Simulation summary

Formula  Symmetry  Case  Method  Remark  Result  experiment
In6P3AsSb2  P3m1  -0.5% uniaxial strain along [1-100]  DFT-r2SCAN  -  mean ε_trans 0.163 %  -
Ca2MgCo2  Immm  -  DFT-PBEsol  without LO-TO splitting  highest-frequency Γ mode without LO–TO splitting 297 cm⁻¹  -
orthorhombic BaZnTe2O7  Ama2, no. 40  (001) biaxial strain, ε_∥ = -3%, ε_⊥ = 0  DFT-HSE06  without LO-TO splitting  highest-frequency Γ mode without LO–TO splitting 846 cm⁻¹  -
tetragonal BeCd3Se4  I-42m, no. 121  -  DFT-PBEsol  -  electron effective mass 0.10 m₀  -
AlB2  P6/mmm  +0.5% uniaxial strain along [0001]  rSCAN  -  DOS within ~0.2 eV of E_F 0.117 states/eV per atom  -
delafossite AgAlO2  R-3m  -  DFT-PBEsol  -  atomic volume 11.0 Å3/atom  AgAlO2 (P63/mmc): volume = 11.09 Å³/atom (diffraction)
akimotoite (MgSiO3)  R-3  -  PET-OMat-S (machine-learned potential)  -  lowest zone-centre optic mode frequency (negative when imaginary) 267.0 cm⁻¹  -
orthorhombic ZnPt2In  Pmm2, no. 25  (010) biaxial strain, ε_∥ = +1%, ε_⊥ = 0  DFT-r2SCAN  without LO-TO splitting  highest-frequency Γ mode without LO–TO splitting 185 cm⁻¹  -
monoclinic K2SCl6  C2/m, no. 12  -  DFT-PBEsol  -  formation energy per atom -1.09 eV/atom  -
TiCu2Si  F-43m  -  DFT-r2SCAN  -  lowest zone-centre optic mode frequency (negative when imaginary) 167.6 cm⁻¹  -
ZrPtGa  P63/mmc  -  DFT-PBEsol  -  formation energy per atom -0.96 eV/atom  -
half-Heusler LuNiSb  F-43m  at 12 GPa  DFT-PBEsol  -  atomic volume 17.9 Å3/atom  LuNiSb (F-43m) at ambient pressure: volume = 20.04 Å³/atom (diffraction)
TaNbRu4Pt2  I4/mmm  -  DFT-PBEsol  without LO-TO splitting  highest-frequency Γ mode without LO–TO splitting 246 cm⁻¹  -
rhombohedral Ba2AgO2F  R-3m, no. 166  -  TASK  -  theoretical min. direct gap 4.078 eV  -
tetragonal Y2VSbO8  I-4m2, no. 119  -  DFT-r2SCAN  without LO-TO splitting  highest-frequency Γ mode without LO–TO splitting 892 cm⁻¹  -
monoclinic RbK3Zn2As2H2  Pm, no. 6  -  DFT (LDA)  -  theoretical E_g 1.60 eV  -
rhombohedral Ba3Ca3Bi2SbH3  R32, no. 155  -  AM05  -  electron effective mass 0.28 m₀  -
monoclinic Mg2Pt  C2/c, no. 15  -  PET-OMAD-S (machine-learned potential)  -  G_Hill 31.03 GPa; Young's modulus E in the Hill approximation 83.23 GPa; ν_H 0.341; longitudinal sound velocity v_l (polycrystalline) 3.982 km/s; isotropic aggregate V_S 1.955 km/s; Debye temperature from elastic constants 256.1 K  -
rhombohedral SrRh2Zn  R-3m, no. 166  -  SevenNet-l3i5 (machine-learned potential)  -  formation energy per atom -0.29 eV/atom  -
BS  P-3m1  -  GW (G0W0 from HSE06)  -  theoretical E_g 3.73 eV  BS (rhombohedral (r-BS), R-3m): optical gap = 3.1 eV (powder, absorption onset at 400 nm, p-type, UV-vis absorption)
trigonal BaCaAu2Bi2  P-3m1, no. 164  -  DFT (LDA)  -  atomic volume 27.0 Å3/atom  -
trigonal CsRbTeF6  P3, no. 143  -  DFT-PBEsol  -  formation energy per atom -2.50 eV/atom  -
BaSrB2Se5  P1  on the lattice of BaSrB2S5  DFT-PBEsol  -  static dielectric constant ε_0 9.2  -
trigonal HfZr2O6  P-31m, no. 162  -  AM05+U  -  harmonic mean of the directional hole effective masses 1.079 m₀  -
rhombohedral CaInSeS  R3m, no. 160  -  DFT-HSE06  -  formation energy per atom -1.20 eV/atom  -
rhombohedral BiTlF6  R-3, no. 148  -  TPSSh  -  atomic volume 19.9 Å3/atom  -
triclinic BeCu2SnSe3S  P1, no. 1  -  DFT-PBEsol  doubtful: the gap is so narrow that the bands may be inverted  electron effective mass 0.06 m₀  -
trigonal ordered Si0.4375Ge0.5625  P3m1, no. 156  -  Tersoff (force field)  -  lowest zone-centre optic mode frequency (negative when imaginary) 43.81 cm⁻¹  -
hexagonal BaO  P63/mmc, no. 194  -  DFT-PBEsol  without LO-TO splitting  highest-frequency Γ mode without LO–TO splitting 253 cm⁻¹  BaO (Fm-3m): highest zone-centre phonon = 146 cm⁻¹ (infrared TO mode)
hexagonal Pd2Ge  -  (0001) in-plane biaxial strain of -3%  PET-OMat-S (machine-learned potential)  -  strain energy per atom 5.146 meV/atom; mean in-plane stress σ_∥ (positive = tensile) -2.163 GPa  -
orthorhombic ZnSiN2  Pna21, no. 33  +1.8% shear, axes [001] and [100]  DFT-r2SCAN  without LO-TO splitting  highest-frequency Γ mode without LO–TO splitting 947 cm⁻¹  -
cubic NbNiCo4  F-43m, no. 216  -  TM  -  DOS within ~0.2 eV of E_F 1.471 states/eV per atom; spin polarization near the Fermi level -66.67 %; maximum site-projected spin moment 1.346 μB  -